O1 Sn1, two-dimensional crystal, +1.5% in-plane uniaxial strain perpendicular to the shortest lattice vector
functional: DFT-LDA
E$_{vac}$ − E$_{CBM}$: 2.7 eV

TaWMoN3 (space group R3), -0.75% biaxial strain in the (0001) plane
functional: optB88-vdW
atomic volume: 10 Å^3/atom

C4 Si3 Sn1 (space group P3m1, #156)
functional: optB88-vdW
computed lowest direct band-gap energy E$_{dir}$: 2.663 eV

Hf3 Mo2 N5 (space group R-3m, #166)
functional: PET-OMat-S (machine-learned potential)
C44: 190.4 GPa
Voigt-Reuss-Hill Poisson ratio ν$_{VRH}$: 0.347
longitudinal sound velocity v$_l$ (polycrystalline): 5.713 km s⁻¹
shear sound speed (polycrystalline): 2.765 km s⁻¹
θ$_D$^el: 415.0 K

Al1 Be1 (space group P-6m2, #187), external pressure of 4 GPa
functional: DFT-LDA
cell length a: 2.652 angstrom
lattice parameter c: 3.883 angstrom
crystallographic density D$_x$: 2.527 g/cc
avg. NN distance r$_{NN}$: 2.473 angstrom
smallest first-neighbour distance of beryllium: 2.473 angstrom
largest Be–ligand distance in the first coordination shell: 2.652 angstrom

As1 Ga1 In1 Sb1 (space group P3m1, #156), (0001)-plane biaxial strain: +1.5%
functional: GGA-PBE
atomic volume: 31 Å^3/atom

Co1 Pd1 Si4 (space group R-3m, #166)
functional: DFT-LDA
formation enthalpy: -0.5 eV per atom

Hf1 O8 Zr3 (space group Amm2, #38)
functional: r²SCAN
remark: doubtful: it includes the strain energy of another functional's geometry
formation enthalpy: -3.8 eV per atom

rhombohedral In$_2$O$_3$
functional: GGA-PBE
formation enthalpy: -1.5 eV per atom
lab value: formation enthalpy -925.92 kJ/mol (α, 298 K)

Hf1 N2 V1 (space group P4/mmm, #123)
functional: r²SCAN
remark: doubtful
spin polarisation of the electronic states near the Fermi level: 46.05 %
largest single-site spin moment (m$_{max}$): 1.888 μ_B

Co6 Ge5 Si1 Ti1 (space group P6mm, #183)
functional: GGA-PBEsol
formation enthalpy: -0.4 eV per atom

Bi1 Cl1 Ga2 (space group P-6m2, #187)
functional: rev-vdW-DF2
electronic DOS in a window of about ±0.2 eV centered on the Fermi energy: 0.276 states/eV per atom

Br5 Cs1 F1 Pd1 Rb1 (space group Imm2, #44)
functional: r²SCAN
remark: doubtful
directionally averaged hole effective mass (harmonic mean): 1.152 m₀

Bi2 Te3, two-dimensional crystal
functional: PBE+D3(BJ)
VBM depth below vacuum: 5.4 eV

C2 Si1 Zr1 (space group P6$_3$mc, #186)
functional: GGA-PBE
directionally averaged hole effective mass (harmonic mean): 0.233 m₀

Ge1 Ir1 Ni3 Si3 (space group Pm, #6), (001)-plane biaxial strain: +0.75%
functional: GGA-PBEsol
electronic DOS in a window of about ±0.2 eV centered on the Fermi energy: 0.282 states/eV per atom
E$_{strain}$: 1.268 meV/atom
mean biaxial stress (tension positive): 2.208 GPa

C4 Ta1 Zr3 (space group P-6m2, #187)
functional: DFT-LDA
atomic volume: 14 Å^3/atom

As2 Ba1 Ga2 (space group P2$_1$/c, #14)
functional: PET-OMat-S (machine-learned potential)
atomic volume: 27 Å^3/atom
lab value: volume 25.62 Å³/atom (200 K, diffraction)

Pt3 S2 Se6 Sn1, two-dimensional crystal, uniaxially strained by +0.8% along a shortest lattice vector
functional: RPBE
E$_{vac}$ − E$_{CBM}$: 4.3 eV

N6 Nb5 Ta1 (space group Cm, #8), (001)-plane biaxial strain: -1.5%
functional: DFT-LDA
electronic DOS in a window of about ±0.4 eV centered on the Fermi energy: 0.210 states/eV per atom

Th2CeO6 (space group Immm)
functional: BLYP
computed lowest direct band-gap energy E$_{dir}$: 1.855 eV

Hf3 O8 W1 (space group Amm2, #38)
functional: GGA-PBEsol
crystallographic density D$_x$: 11.16 g/cc
avg. NN distance r$_{NN}$: 2.066 angstrom
cell length a: 3.537 angstrom
cell parameter along the b axis: 7.096 angstrom
lattice parameter c: 10.05 angstrom
⟨d⟩ from the W site to its 4 NNs: 2.044 angstrom

Sn2GeSiO8 (space group Cmmm)
functional: MACE-MPA-0 (machine-learned potential)
remark: without LO-TO splitting
highest optical phonon frequency at Γ: 780 1/cm

Ga4 S1 Se2 Te1 (space group P3m1, #156), (0001)-plane biaxial strain: -3.6%
functional: r²SCAN+D4
E$_{strain}$: 26.69 meV/atom
mean biaxial stress (tension positive): -4.997 GPa

TaMoS2Se2 (space group P3m1)
functional: GGA-PBE
electronic DOS in a window of about ±0.2 eV centered on the Fermi energy: 0.431 states/eV per atom

Ba1 O9 Sn3 Sr2 (space group P4/mmm, #123), +1.6% uniaxial deformation along [110]
functional: optB88-vdW
computed lowest direct band-gap energy E$_{dir}$: 1.647 eV

Al2 Ga1 In1 N4 (space group P-42m, #111), +1.6% uniaxial deformation along [001]
functional: WC
directionally averaged hole effective mass (harmonic mean): 0.477 m₀

Al2 N1 P1 (space group R3m, #160)
functional: GGA-PBEsol
remark: without LO-TO splitting
highest optical phonon frequency at Γ: 640 1/cm

Al3 In4 N8 Sc1 (space group Pm, #6), at the lattice parameters of ScGa$_4$Al$_3$N$_8$
functional: r²SCAN
directionally averaged hole effective mass (harmonic mean): 0.791 m₀

Ba1 Cu2 O2 (space group I4$_1$/amd, #141)
functional: PET-OMAD-S (machine-learned potential)
atomic volume: 16 Å^3/atom
lab value: volume 16.48 Å³/atom (diffraction)

8H-ZnS (space group P6$_3$mc, #186), (0001)-plane biaxial strain: -3%
functional: GGA-PBEsol
lowest zone-center optical phonon frequency (negative if imaginary): 29.77 1/cm
relative permittivity ε$_r$ (electronic contribution, averaged over directions): 6.085
directionally averaged long-wavelength refractive index: 2.467
birefringence (n$_e$ − n$_o$): 0.066
lab value: unstrained ZnS (phase not stated): electronic permittivity 5.2 (optical dielectric constant), refractive index 2.4 (Ag-activated); unstrained ZnS (wurtzite, P63mc): size of the birefringence 0.004 (single crystal, at 1400 nm)

Au4 Cd1 Cs2 S4 (space group Ibam, #72)
functional: PET-MAD-S 1.6 (machine-learned potential)
formation enthalpy: -0.7 eV per atom